compound; symmetry; method; cell volume per atom [Å³/atom]; experiment
Y2MgZn2; P4/mbm; DFT-r2SCAN; 23.3; -
AlSb2S4Cl; C2/m; r²SCAN+rVV10; 22.0; -
Ru2AlB2; Cmmm; DFT-r2SCAN; 10.5; -
ferroelectric LiNbO3; R3c; vdW-DF-cx; 10.6; volume = 10.62 Å³/atom (293 K, diffraction)